formula; symmetry; case; theory; remark; result; experiment
SnSb₂Se₂Te₂; R3m; point defect Pb_Sb (3-fold site), Pb doping level: 12.5%; r2SCAN+rVV10; -; "a 4.187 Å; average distance from the dopant site to its 3 nearest neighbors 2.960 Å; relative change in volume per atom -0.178 %"; -
kyanite (Al2SiO5); P-1; Pb substituting for Al (site 3 of 4), 1 in 8; r2SCAN; -; "a 5.758 Å; unit-cell edge length b 7.278 Å; unit-cell parameter c 8.111 Å; average distance from the dopant site to its 6 nearest neighbors 2.242 Å; relative change in volume per atom 8.473 %"; -
LuLaB₈; Pmc2₁; -; PBEsol; -; "a 4.049 Å; unit-cell edge length b 7.124 Å; unit-cell parameter c 7.128 Å; mass per unit volume 6.467 g/cm³; mean nearest-neighbour distance 1.905 Å; mean La–neighbor distance (18 nearest neighbors) 2.852 Å"; -
MoSeS; P3̄m1; point defect As_S (site 2 of 2), on 1 of 12 sublattice sites; r2SCAN+D3(BJ); -; "a 3.246 Å; unit-cell parameter c 25.13 Å; average distance from the dopant site to its 3 nearest neighbors 2.539 Å; relative change in volume per atom -0.158 %"; -
Nb₂InC MAX phase; P6₃/mmc; -; r2SCAN; -; "a 3.186 Å; unit-cell parameter c 14.41 Å"; a = 3.172, c = 14.37 Å (powder)
Li4NI; R-3m; Ni substituting for Li (4-fold site), 6.25% Ni; PBE; -; "a 3.869 Å; unit-cell parameter c 21.76 Å; mean separation between the doped site and its nearest neighbour (NN) 1.780 Å; relative change in volume per atom -0.670 %"; -
Li2MnF6; P42/mnm; -; PBEsol; -; "a 4.570 Å; unit-cell parameter c 8.780 Å"; -
ordered ScIn₀.₅Ga₀.₅O₃; R3; -; PBEsol; -; "a 5.293 Å; unit-cell parameter c 13.98 Å"; -
ZrTaB₂; R3̄m; -; PBE; -; "a 3.343 Å; unit-cell parameter c 16.49 Å; mass per unit volume 9.170 g/cm³; mean nearest-neighbour distance 2.345 Å; min. internuclear distance 2.319 Å"; -
BaZrGe2; Pmn21; -; LDA; -; "a 3.870 Å; unit-cell edge length b 8.643 Å; unit-cell parameter c 5.475 Å; mass per unit volume 6.779 g/cm³; mean nearest-neighbour distance 2.757 Å; min. internuclear distance 2.592 Å"; -
Ba₂MnO₃; C2/c; point defect Cr_Mn, on 1 of 4 sublattice sites; PBE; not the ground state; "a 5.823 Å; unit-cell edge length b 11.61 Å; unit-cell parameter c 12.82 Å; average distance from the dopant site to its 4 nearest neighbors 2.013 Å; relative change in volume per atom -0.897 %"; -
MgHg₂S₂Se; P3m1; -; PBEsol; -; "a 4.174 Å; unit-cell parameter c 10.18 Å; mass per unit volume 6.145 g/cm³; mean nearest-neighbour distance 2.530 Å; min. internuclear distance 2.491 Å"; -
HfTi₂N₃; Immm; -; PBE; -; "a 3.092 Å; unit-cell edge length b 4.370 Å; unit-cell parameter c 9.263 Å; mass per unit volume 8.390 g/cm³; mean nearest-neighbour distance 2.149 Å; min. internuclear distance 2.131 Å"; -
Fe₇Ru; P6̄m2; -; r2SCAN; doubtful; "a 4.957 Å; unit-cell parameter c 3.900 Å"; -
TaPtS₃Se; Pm; -; PBE+D3(BJ); -; "a 5.717 Å; unit-cell edge length b 3.449 Å; unit-cell parameter c 5.913 Å; mass per unit volume 7.858 g/cm³; mean nearest-neighbour distance 2.429 Å; interaxial angle β in the conventional cell 92.54 deg"; -
In₆As₅N; P31m; point defect Sn_In (site 2 of 3), on 1 of 18 sublattice sites; r2SCAN; -; "a 7.252 Å; unit-cell parameter c 6.841 Å; mean separation between the doped site and its nearest neighbour (NN) 2.167 Å; relative change in volume per atom 0.409 %"; -